With SevenNet-l3i5 (machine-learned potential), we obtain for the La-Pt-Ga compound LaPtGa (P6_3/mmc) a formation energy of -1.02 eV per atom.
Calculations on the Mn-Ni compound MnNi4 (I4/m) with MACE-MPA-0 (machine-learned potential) yield a Voigt–Reuss–Hill shear modulus of 82.46 GPa, an E_VRH of 213.2 GPa, a single-crystal elastic constant C11 of 257.9 GPa, a single-crystal elastic constant C12 of 107.5 GPa, a single-crystal elastic constant C13 of 143.4 GPa and a single-crystal elastic constant C33 of 240.1 GPa. Experimentally, MnNi4 (alloy, Fm-3m) has a Young's modulus of 191 GPa (nanoindentation).
Calculations on the Mg-Ni-Cu compound Mg2NiCu (Fm-3m) with optPBE-vdW yield a calculated band gap of 0.00 eV.
Calculations on ordered Pt2Ge0.5Si0.5 (P4/mmm) with r²SCAN yield a mean atomic volume of 16.1 Å³ per atom.
Calculations on Mg2LaAs2 (P-3m1) with LDA yield a mean atomic volume of 22.9 Å³ per atom.
With r²SCAN, we obtain for ordered K0.5Rb0.5AgO2 (Amm2) (under 10 GPa) a unit cell dimension a of 5.887 angstrom, a lattice parameter b of 3.257 angstrom, a c lattice constant of 12.45 angstrom, a mass density of 5.626 g/cm^3, an average nearest-neighbor distance of 2.122 angstrom and a shortest bond length from O to its first coordination sphere of 1.969 angstrom.
With rev-vdW-DF2, we obtain for Ca2SCl2 (R-3m) a reciprocal of the direction-averaged inverse hole effective mass of 0.973 mₑ, a Voigt–Reuss–Hill shear modulus of 13.76 GPa, an E_VRH of 34.62 GPa, a single-crystal elastic constant C11 of 68.18 GPa and a single-crystal elastic constant C12 of 17.01 GPa.
Calculations on sodium tin bromide (NaSnBr3) (Cmc2_1) (biaxially strained by +0.5% in the (010) plane) with r2SCAN+rVV10 (remark: without LO-TO splitting) yield a highest Γ-point phonon frequency of 190 cm-1.
Calculations on ordered AuAlSe1.5S0.5 (Pm) with HSE06+D3 yield a mean atomic volume of 25.3 Å³ per atom.
Calculations on ordered Mg0.5Zn0.5Hf0.5Ti0.5N2 (P2/m) (biaxially strained by -1.2% in the (001) plane) with PBEsol yield a lowest zone-center optical phonon frequency (negative if imaginary) of -172.2 cm-1.
With PBEsol, we obtain for Sn2BO3Br (P321) (remark: without LO-TO splitting) a highest Γ-point phonon frequency of 1193 cm-1.
Calculations on the Sr-Ca-Cd compound SrCaCd (P4/nmm) with HSEsol (remark: without LO-TO splitting) yield a highest Γ-point phonon frequency of 206 cm-1.
Calculations on ordered Rb2.5Na0.5CO3F (Pm) with LDA yield a CBM effective mass of 0.56 mₑ.
With PBEsol, we obtain for KAg2BiCl6 (R-3) a lowest zone-center optical phonon frequency (negative if imaginary) of 30.59 cm-1, an average ε_∞ of 3.376, an orientationally averaged refractive index in the long-wavelength limit of 1.837 and an optical birefringence (extraordinary minus ordinary) of -0.318.
Calculations on Rb6OTe2 (Fm-3m) with HSE06 yield a formation energy of -1.05 eV per atom.
With r²SCAN, we obtain for RuAu5 (Cmmm) a net spin moment of 0.34 μB/atom.
With PBEsol on HSE06 bands + SOC, we obtain for Ga3NP2 (I-4m2) an orientation-averaged electron mobility at room temperature of 1817 cm²/(V s), a μ_e,ab (300 K) of 1658 cm²/(V s), a c-axis electron mobility μ_n (300 K) of 2136 cm²/(V s), a μ_e along the stress axis at room temperature of 2136 cm²/(V s), an average electron mobility perpendicular to the stress at room temperature of 1658 cm²/(V s) and a hole mobility at room temperature averaged over x, y and z of 200.3 cm²/(V s).
Calculations on radium cadmium antimonide (RaCd2Sb2) (P-3m1) (under 2 GPa) with HSE06 yield a ΔV/V of -4.527 %.
With PBEsol+D3, we obtain for 3R-copper gallium oxide (under 7.5 GPa) a mean atomic volume of 10.4 Å³ per atom. Experimentally, CuGaO2 (R-3m) at ambient pressure has a volume of 11.32 Å³/atom (diffraction).
Calculations on NaAuBaTeSe (P2) (-0.8% uniaxial strain along [010]) with PBEsol (remark: without LO-TO splitting) yield a highest Γ-point phonon frequency of 225 cm-1.
With r2SCAN+rVV10, we obtain for the Mg-Au-In compound Mg2AuIn (Cmmm) a formation energy of -0.31 eV per atom.
With HSE06, we obtain for BaCaNb2B8 (Immm) a formation energy of -0.40 eV per atom.
Calculations on the Sc-Ni-Ga compound ScNi4Ga (Cmmm) with r²SCAN yield a total EPC strength λ of 0.215 and a mean free path l_e of conduction electrons at room temperature of 9.336 nm.
With r²SCAN, we obtain for cesium yttrium zinc selenide (CsYZnSe3) (Cmcm) an average ε_∞ of 4.916 and an orientationally averaged refractive index in the long-wavelength limit of 2.217.
With PBEsol, we obtain for ScGaAl2N4 (Pm) (at 16 GPa) a calculated band gap of 3.31 eV.
With optB88-vdW, we obtain for ordered Hf0.5Ti0.5SeTe (Pm) a mean atomic volume of 27.1 Å³ per atom.
With MVS, we obtain for the Al-Pt-Ni compound Al4PtNi (Cmmm) a density of electronic states g(E) within roughly 0.2 eV on either side of the Fermi level of 0.321 states/eV per atom.
Calculations on strontium tin fluoride (Sr2SnF8) (C2/m) with HSE06+BSE yield a lowest direct exciton binding energy of 1.847 eV, an energy of the lowest optically active exciton of 5.332 eV and a n at 589 nm including e–h interaction of 1.531.
Calculations on HfWCu (P4/nmm) with HSE06 yield a single-crystal elastic constant C33 of 280.8 GPa, a single-crystal elastic constant C44 of 79.62 GPa, a Voigt-Reuss-Hill Poisson ratio ν_VRH of 0.292, a polycrystalline longitudinal elastic wave velocity v_l of 4.506 km s⁻¹, a polycrystalline transverse sound velocity of 2.442 km s⁻¹ and a Debye temperature derived from elastic moduli of 319.6 K.
With PET-MAD-S 1.6 (machine-learned potential), we obtain for Al6P3As2Sb (P-4m2) a lowest zone-center optical phonon frequency (negative if imaginary) of 61.50 cm-1, an average κ_L at room temperature of 33.45 W m⁻¹ K⁻¹, a phonon thermal conductivity κ_ph in the plane normal to c at room temperature of 39.56 W m⁻¹ K⁻¹, a phonon thermal conductivity along the c-axis at room temperature of 21.21 W m⁻¹ K⁻¹ and a mean phonon thermal conductivity κ_ph at room temperature, excluding phonon-isotope scattering of 33.74 W m⁻¹ K⁻¹.
With r²SCAN, we obtain for AlIn2BAs4 (Amm2) (biaxially strained by +1.5% in the (001) plane) a mean atomic volume of 23.4 Å³ per atom.
With SevenNet-l3i5+D3(BJ) (machine-learned potential), we obtain for Sr2NaO6I (R-3) (remark: doubtful: the cell is unstable against strain in DFT) a single-crystal elastic constant C44 of 23.92 GPa, a Voigt-Reuss-Hill Poisson ratio ν_VRH of 0.351, a polycrystalline longitudinal elastic wave velocity v_l of 4.713 km s⁻¹, a polycrystalline transverse sound velocity of 2.259 km s⁻¹ and a Debye temperature derived from elastic moduli of 316.2 K.